At the optB88-vdW level, chalcopyrite zinc germanium diarsenide shows a formation energy of -0.17 eV per atom. When it is measured, the formation enthalpy is -73.2 kJ/mol, or -0.19 eV/atom. According to vdW-DF2, demicheleite-(Br) (BiSBr) (Pnma) has a formation energy of -0.59 eV per atom. Measurements on BiSBr (Pnma) find a formation enthalpy of -168 kJ/mol, or -0.581 eV per atom (give or take 0.02, at 298 K, from decomposition pressures). According to r²SCAN+rVV10, cubic cadmium(II) selenide (#216) has a formation energy of -0.73 eV per atom. As measured, CdSe (P63mc) has a formation enthalpy of -32.6 kcal/mol, or -0.707 eV/atom (300 K). At the revTPSS level, rutile zinc(II) fluoride (#136) shows a formation energy of -2.21 eV per atom. Experimentally, it has a formation enthalpy of -764.4 kJ/mol (298 K, fluorine bomb calorimetry).